Simulation summary

NaYSe2 (space group P-3m1), on the lattice of NaInSe2; DFT-HSE06; calculated band gap: 2.51 eV
CoSn2 (space group I4/mcm), +3% uniaxial strain along [110]; DFT-HSE06; calculated band gap: 0.00 eV
vacancy-ordered double perovskite SnRb₂Cl₆, uniaxial [001] strain of +2%; vdW-DF-cx; calculated band gap: 2.45 eV [expt.: unstrained SnRb2Cl6 (Fm-3m): optical gap = 4.42 eV (powder, diffuse reflectance)]
VLi₂KO₄ (space group I-42m, No. 121); r2SCAN0; calculated band gap: 6.73 eV